Simulation summary

MgTiN2 (space group R-3m), (10-14) surface | DFT-r2SCAN | ionization energy: 4.31 eV
MoB2P4 (space group R3m), (11-20) surface | DFT-r2SCAN | ionization energy: 4.85 eV
InOBr (indium oxybromide) (space group Pmmn), (001) surface plane | r2SCAN+rVV10 | ionization energy: 7.54 eV
KLiS (001) (space group P4/nmm) | r2SCAN+rVV10 | ionization energy: 2.85 eV
anatase TiO2 (space group I41/amd), (101) surface | DFT-r2SCAN | ionization energy: 7.74 eV; vs measured: ionisation energy = 8.07 eV ((101) face, photoelectron spectroscopy)
LaNCl (001) (space group C2/m) | r2SCAN+rVV10 | ionization energy: 5.39 eV
ThPI (0001) (space group R$\bar{3}$m) | rev-vdW-DF2 | ionization energy: 5.13 eV
RbSiHSe (001) (space group P2$_1$/m) | r2SCAN+rVV10 | ionization energy: 3.67 eV
K$_2$PdH$_4$ (101) (space group I4/mmm) | r2SCAN+rVV10 | ionization energy: 4.46 eV
RhSbS (space group Pmn21), (110) surface | r2SCAN+rVV10 | ionization energy: 5.08 eV
beta-calcium tetraborate (010) | DFT-r2SCAN | ionization energy: 6.54 eV
zinc-blende beryllium sulphide (110) | r2SCAN+rVV10 | ionization energy: 6.74 eV
ThNI (thorium nitride iodide) (space group P4/nmm), (001) surface plane | rev-vdW-DF2 | ionization energy: 6.07 eV
PtGeS (100) (space group Pca2$_1$) | r2SCAN+rVV10 | ionization energy: 5.12 eV
LaSi$_2$P$_2$N$_7$ (010) (space group Pmn2$_1$) | DFT-r2SCAN | ionization energy: 5.73 eV
Nd4Ti3O12 (space group R-3), (0001) surface | DFT-r2SCAN (remark: 4f levels left out) | ionization energy: 5.89 eV
cotunnite-type calcium hydride (100) | r2SCAN+rVV10 | ionization energy: 5.71 eV
LiMgF$_3$ (11$\bar{2}$0) (space group R3c) | DFT-r2SCAN | ionization energy: 8.78 eV
RbIn$_3$Br$_4$ (001) (space group P$\bar{1}$) | r2SCAN+rVV10 | ionization energy: 5.05 eV
InAlO3 (space group P63/mmc), (10-10) surface | r2SCAN+rVV10 | ionization energy: 5.79 eV
GeIrS (space group Pca21), (100) surface | r2SCAN+rVV10 | ionization energy: 4.79 eV
TlPbI$_3$ (thallium lead iodide) (space group Cmcm), (011) surface plane | r2SCAN+rVV10 | ionization energy: 6.28 eV
Mg$_2$ZnO$_3$ (130) (space group Immm) | DFT-r2SCAN | ionization energy: 5.03 eV
Cs$_2$Cd$_2$O$_3$ (001) (space group P2$_1$/m) | r2SCAN+rVV10 | ionization energy: 2.89 eV
LaAuO$_2$ (01$\bar{1}$2) (space group R$\bar{3}$m) | r2SCAN+rVV10 | ionization energy: 4.85 eV
Cd$_2$I$_3$ (0001) (space group P$\bar{3}$m1) | r2SCAN+rVV10 | ionization energy: 6.04 eV
Ce$_2$N$_2$Te (001) (space group I4/mmm) | r2SCAN+rVV10 | ionization energy: 5.94 eV
SrSF (001) (space group I4/mmm) | DFT-r2SCAN | ionization energy: 5.58 eV
BaCaSi (101) (space group Pnma) | DFT-PBE | ionization energy: 2.36 eV
rock-salt SrO (space group Fm-3m), (100) surface | DFT-r2SCAN | ionization energy: 3.74 eV
KZn₃AlS₅ (space group Pmn2₁, no. 31), (010) surface | r2SCAN+rVV10 | ionization energy: 2.43 eV
NaCuSe (001) (space group P4/nmm) | DFT-PBE | ionization energy: 2.51 eV